Calculated properties

| formula | space group | theory | result | expt. |
|---|---|---|---|---|
| monoclinic Ca3Ga2N4 | C2/c | r²SCAN | valence-band separation Ev1 − Ev2 0.19 eV | - |
| perovskite gadolinium scandate | - | r2SCAN shifted to the HSE06 gap | index of refraction along a at a wavelength of 589 nm 2.06; index of refraction along b at a wavelength of 589 nm 2.02; refractive index at 589 nm for light polarized along c 2.07 | GdScO3 (Pnma): refractive index 2.17 (film, ellipsometry at 400 nm) |
| Sm2MnGa6 | Fm-3m | r²SCAN | bare Drude plasma energy 4.43 eV; lowest bulk plasmon energy 14.26 eV; solar-weighted absorptance of an optically thick sample 43 %; visible light transmission (VLT) through a 10 nm film 19 %; ⟨ε2^inter⟩ (800–2500 nm) 26 | - |
| orthorhombic HfSbTa2 | Cmcm | r²SCAN | mean Hf Bader volume 16.7 Å^3; mean Ta Bader volume 17.9 Å^3; mean Sb Bader volume 27.1 Å^3 | - |
| tetragonal Bi3Pd4SbSr2 | P-4m2 | r2SCAN+rVV10 | electronic density of states at the Fermi level N(EF) 0.43 per eV per atom | - |
| tetragonal AlHfRu2 | P4/mmm | r²SCAN | absorptive part of the interband relative permittivity at 0.5 eV 23; absorptive part of the interband relative permittivity at 0.75 eV 13; absorptive part of the interband relative permittivity at 1 eV 9.1; absorptive part of the interband relative permittivity at 1.25 eV 6.5; absorptive part of the interband relative permittivity at 1.5 eV 8.0; absorptive part of the interband relative permittivity at 2 eV 12 | - |
| orthorhombic FNb2O7W | Cmmm | r2SCAN+U | occupation n_2p per F atom 5.5; centre of gravity of the occupied F 2p states with respect to the Fermi energy -7.08 eV | - |
| hexagonal GaNTaTi | P-6m2 | r²SCAN | absolute value of the nuclear quadrupole coupling constant of tantalum 749 MHz; highest zero-field quadrupole resonance frequency of the Ta nuclei 160 MHz; principal component of the electric field gradient at the nitrogen site 0.16 ×10²¹ V/m²; N quadrupolar asymmetry parameter ηQ 0.00; absolute value of the nuclear quadrupole coupling constant of nitrogen 0.078 MHz; highest zero-field quadrupole resonance frequency of the N nuclei 0.058 MHz | - |
| SrMgAu2In | I-4m2 | r²SCAN | absorptive part of the interband relative permittivity at 3 eV 6.0; absorptive part of the interband relative permittivity at 5 eV 5.0 | - |
| monoclinic S5Sn2U | C2/c | r2SCAN+rVV10 | mean U Bader volume 17.9 Å^3; mean Sn Bader volume 21.3 Å^3; mean S Bader volume 29.4 Å^3 | - |
| C18H20 | P21/c | r2SCAN+rVV10 | occupation n_2p per C atom 3.2; occupied C 2p band center relative to the valence band maximum -4.41 eV; occupation n_1s per H atom 0.7; occupied H 1s band center relative to the valence band maximum -4.69 eV | - |
| hexagonal Cl6LaNp | P-6 | r2SCAN+rVV10 | net magnetization 0.00 Bohr magnetons per atom | - |
| TaRu3 | Pnma | r²SCAN | PDOS(EF) of tantalum 5d orbitals per eV per atom of Ta 0.49; PDOS(EF) of ruthenium 4d orbitals per eV per atom of Ru 0.67 | - |
| Na2FeCl2F4 | C2/m | r2SCAN+U | net magnetization 0.00 Bohr magnetons per atom | - |
| hexagonal Al3Nb3NiSi2 | P-62m | r²SCAN | bare Drude plasma energy 1.79 eV; lowest bare plasma energy over all polarisations 1.59 eV; lowest bulk plasmon energy 19.28 eV; quasi-static Q_LSPR (−ε1/ε2) at 633 nm 0.44; solar-weighted absorptance of an optically thick sample 43 %; visible light transmission (VLT) through a 10 nm film 30 % | - |
| La2MnRh3As4 | P-4m2 | r²SCAN | V/N 19.0 Å³/atom | - |
| La5Rh3Ga2 | I213 | r²SCAN | mean La Bader volume 24.4 Å^3; mean Rh Bader volume 27.1 Å^3; mean Ga Bader volume 22.3 Å^3 | - |
| Ta4VSi3 | I4/mcm | r²SCAN | principal component of the electric field gradient at the tantalum site 5.98 ×10²¹ V/m²; Ta quadrupolar asymmetry parameter ηQ 0.20; absolute value of the nuclear quadrupole coupling constant of tantalum 458 MHz; highest zero-field quadrupole resonance frequency of the Ta nuclei 97.8 MHz; principal component of the electric field gradient at the vanadium site -5.66 ×10²¹ V/m²; V quadrupolar asymmetry parameter ηQ 0.00 | - |
| triclinic C13H8CuN4O6 | P-1 | r2SCAN+rVV10 | Bader partial charge averaged over Cu sites 1.20 e; Bader partial charge averaged over C sites 0.69 e; Bader partial charge averaged over O sites -1.20 e; Bader partial charge averaged over N sites -1.27 e; Bader partial charge averaged over H sites 0.27 e | - |
| rhombohedral AgBaInPd | R3m | r²SCAN | formation enthalpy -0.51 eV atom⁻¹ | - |
| Gd2Co2Hg | Cmmm | r²SCAN | net magnetization 2.54 Bohr magnetons per atom | - |
| K6Na3GaSb4 | P63/mmc | r2SCAN+rVV10 | B0 20 GPa | - |
| tetragonal GeLaNiSi2 | I4mm | r²SCAN | principal component of the electric field gradient at the lanthanum site 1.04 ×10²¹ V/m²; La quadrupolar asymmetry parameter ηQ 0.00; absolute value of the nuclear quadrupole coupling constant of lanthanum 5.20 MHz; highest zero-field quadrupole resonance frequency of the La nuclei 1.11 MHz; principal component of the electric field gradient at the nickel site -0.61 ×10²¹ V/m²; Ni quadrupolar asymmetry parameter ηQ 0.00 | - |
| monoclinic Ag2BaSeSiTe3 | Cm | r2SCAN+rVV10 | conduction-band effective mass 0.42 m_e | - |
| hexagonal In3RhSc8 | P6_3mc | r²SCAN | PDOS(EF) of scandium 3d orbitals per eV per atom of Sc 0.28; PDOS(EF) of rhodium 4d orbitals per eV per atom of Rh 0.049; PDOS(EF) of indium 5s orbitals per eV per atom of In 0.006; PDOS(EF) of indium 5p orbitals per eV per atom of In 0.075 | - |
| CsCl-type cesium auride | Pm-3m | r²SCAN | conduction-band effective mass 0.27 m_e | - |
| monoclinic MoO6Sr2Yb | P2_1/c | r2SCAN+U | local magnetic moment on Yb 0.81 Bohr magnetons; local magnetic moment on Mo -0.48 Bohr magnetons | - |
| tetragonal GaPd9Zr2 | P4/mmm | r²SCAN | elastic stiffness C11 262 GPa; elastic stiffness C12 140 GPa; elastic stiffness C13 144 GPa; elastic stiffness C33 252 GPa; elastic stiffness C44 96.4 GPa; elastic stiffness C66 94.3 GPa | - |
| orthorhombic Ag5CaPd6 | Immm | r²SCAN | V/N 16.6 Å³/atom | - |
| L21 Cu2InY | - | r²SCAN | position of the reflectivity dip 660 nm; minimum reflectance of the dip 47 % | - |
| tetragonal As2La3N3Ni2 | I4/mmm | r²SCAN | formation enthalpy -1.13 eV atom⁻¹ | - |
| orthorhombic IrPdZr4 | Cmmm | r²SCAN | PDOS(EF) of zirconium 4d orbitals per eV per atom of Zr 0.57; PDOS(EF) of iridium 5d orbitals per eV per atom of Ir 0.31; PDOS(EF) of palladium 4d orbitals per eV per atom of Pd 0.25 | - |